First-principles data

revPBE+D3(BJ) run on anatase-type SnO2 in I41/amd (remark: without LO-TO splitting) finished: highest zone-center phonon = 715 cm⁻¹; vs experimental value: SnO2 (rutile, P42/mnm): highest zone-centre phonon 782 cm⁻¹ (single crystal, B2g, Raman active)
PBEsol run on H2 N1 Na1 in I-4, #82, pressurized to 2 GPa finished: electron effective mass = 0.45 electron masses
MEAM (force field) run on Ni1 Pd1 in R-3m, #166, biaxial ε∥ = -0.75%, (0001) plane finished: energy relative to the unstrained cell = 1.656 meV/atom, mean in-plane stress, positive in tension = -2.734 GPa
PET-MAD-S 1.6 (machine-learned potential) run on Ta5NbC6 in Pmmm finished: formation energy = -0.73 eV per atom
RPBE run on Al1 Ga5 N6 in Cm, #8 finished: hole mass (harmonic mean over directions) = 0.436 m_e
LDA run on ordered PtS0.5Se1.5 in Cm, #8, +1.6% (100) biaxial strain, out-of-plane dimension fixed (remark: doubtful) finished: density of states within about 0.2 eV of the Fermi level = 0.212 states/eV per atom
LDA run on zinc-blende BP in F-43m, #216, -1.5% uniaxial deformation along [111] finished: volume = 11.2 Å³ per atom; vs experimental value: unstrained BP (F-43m): volume 11.77 Å³/atom (diffraction)
SevenNet-l3i5 (machine-learned potential) run on Cu3Zn2S5 in I4/mmm finished: elastic constant C44 = 29.08 GPa, Poisson's ratio (Hill average) = 0.359, longitudinal speed of sound in a polycrystal = 5.034 km/s, transverse speed of sound in a polycrystal = 2.361 km/s, elastic Debye temperature = 317.0 K
r2SCAN run on B2 CoFe in Pm-3m finished: density of states within about 0.2 eV of the Fermi level = 0.348 states/eV per atom, mean Fermi velocity = 6.594 10⁵ m/s, spin polarisation near the Fermi level = -27.47 %, largest spin moment on one atom = 3.037 μB; vs experimental value: ordered moment 3 μB (CuZn type, for Fe, ordered state)
LDA run on N2 Sr1 Zr1 in R-3m, #166, biaxial ε∥ = -0.8%, (0001) plane finished: strain normal to the (0001) plane = 0.368 %
PW91 run on hexagonal MgB2, pressurized to 3 GPa finished: resistivity times mean free path, ρλ (in the basal plane) = 8.395 10⁻¹⁶ Ω m², resistivity times mean free path, ρλ (along c) = 10.31 10⁻¹⁶ Ω m²
SevenNet-l3i5 (machine-learned potential) run on marcasite-type RuAs2 in Pnnm, -0.75% uniaxial strain along [010] finished: volume = 17.2 Å³ per atom; vs experimental value: unstrained RuAs2 (Pnnm): volume 16.61 Å³/atom (diffraction)
vdW-DF-cx run on SrCaRu2O6 in P4/mmm (remark: doubtful) finished: formation energy = -1.97 eV per atom
PBEsol run on ZrTiPd2Si4 in Pm, +1.5% shear strain between [010] and [001] finished: mean distance to the nearest neighbour = 2.472 Å, shortest distance from Pd to its first shell of neighbours = 2.466 Å, longest distance from Pd to its first shell of neighbours = 2.754 Å
PBE run on C15 ScAl2 in Fd-3m finished: density = 3.008 g/cm³, mean distance to the nearest neighbour = 2.837 Å, lattice constant a = 7.588 Å, mean distance from the Al site to its 6 nearest neighbours = 2.683 Å; vs experimental value: density 3.017 g/cm³ (X-ray density), a = 7.58 Å (powder XRD)
r2SCAN run on N1 Zr1 in P63/mmc, #194, biaxial ε∥ = -1%, (11-20) plane finished: strain normal to the (11-20) plane = 0.560 %